Computed values

orthorhombic ZnCd₂S₂Se (Imm2, #44), +3% uniaxial strain along [100] by DFT (PBEsol) -> a-axis lattice constant 4.191 Å, b lattice parameter 12.17 Å, lattice parameter c 5.670 Å, crystallographic density Dx 4.975 g/cm³, mean distance to the closest neighbouring atom 2.416 Å, smallest first-neighbour distance of zinc 2.319 Å
trigonal AlGa₅P₆ (P3m1, #156) by DFT (PBEsol) -> average volume per atom 20.2 Å³ per atom
BaBeTe2 (P3m1) by DFT (LDA) -> calculated bandgap 0.76 eV
cubic perovskite barium zirconate by CHGNet 0.3.0 (machine-learned potential) -> average volume per atom 15.4 Å³ per atom [measured: volume 14.73 Å³/atom (diffraction)]